DFT results

In the lab, TaPd3 (I4/mmm) shows a volume of 15.01 Å³/atom (diffraction).
Q: What does r²SCAN give for D022 TaPd$_3$ (I4/mmm, tetragonal)?
A: The average volume per atom is 15.2 Å³/atom.